Simulation summary

Q: What does DFT (PBEsol) give for layered α-lithium aluminate (-4.5% uniaxial deformation along [0001]) (remark: without LO-TO splitting)?
A: The ω_max(Γ) is 719 cm-1.

Task: estimate the DFT (LDA) result for hcp rhenium [P63/mmc, no. 194] (remark: without LO-TO splitting).
Answer: ω_max(Γ) 119 cm-1

Task: estimate the DFT (PBEsol) result for B1 silver bromide (remark: without LO-TO splitting).
Answer: ω_max(Γ) 87 cm-1
As measured, it has a highest zone-centre phonon of 85 cm⁻¹ (25 K, far-infrared reflection).

Task: estimate the DFT (PBEsol) result for rock-salt LaTe [Fm-3m] (-4.5% biaxial strain in the (111) plane) (remark: without LO-TO splitting).
Answer: ω_max(Γ) 167 cm-1